{"formula": "KNaCl2", "sg": "P-3m1", "xc": "GW (G0W0@PBE)", "calculated min. direct gap [eV]": 7.810}
{"formula": "InAl2PAs2", "sg": "#44", "case": "+1.2% biaxial strain in the (010) plane", "xc": "GGA-PBE", "distance from phosphorus to the furthest atom in its first coordination sphere [angstrom]": 2.591, "strain perpendicular to the (010) plane [%]": -0.691}
{"formula": "K2MgF4", "sg": "I4/mmm", "xc": "PBE+D3(BJ)", "average volume per atom [A^3/atom]": 15}
{"formula": "In2YAlN4", "sg": "#1", "xc": "LDA", "average volume per atom [A^3/atom]": 14}
{"formula": "VN", "sg": "P63/mmc", "case": "+1% biaxial strain in the (0001) plane, other dimensions held", "xc": "GFN1-xTB (tight binding)", "energy relative to the unstrained structure [meV/atom]": 3.242, "average in-plane stress (tensile positive) [GPa]": 3.385}
{"formula": "In4P3As", "sg": "#121", "xc": "PET-OMAD-S (machine-learned potential)", "average volume per atom [A^3/atom]": 26}
{"formula": "Mg2Si", "sg": "Fm-3m", "xc": "BLYP+D3(BJ)", "formation energy per atom [eV atom⁻¹]": -0.2, "measured": "formation enthalpy -67 kJ/mol"}
{"formula": "IrAg2NiAl4", "sg": "#25", "xc": "LDA", "electronic DOS in a window of about ±0.2 eV centered on the Fermi energy [states/eV per atom]": 0.320}